Computed values

TaVN2 in Amm2 (+1.6% biaxial strain in the (001) plane) was studied in SCAN, where its density of states within about 0.2 eV of the Fermi level equals 0.077 states/eV per atom.
Experiment gives MnPd3 (I4/mmm) an ordered moment of 4 μB (powder, for Mn, neutron diffraction). L12 MnPd3 in Pm-3m was studied in DFT (PBE), where its density of states within about 0.2 eV of the Fermi level equals 0.952 states/eV per atom, its mean Fermi velocity equals 3.430 10⁵ m/s, its spin polarisation near the Fermi level equals -14.88 % and its largest spin moment on one atom equals 3.926 μB.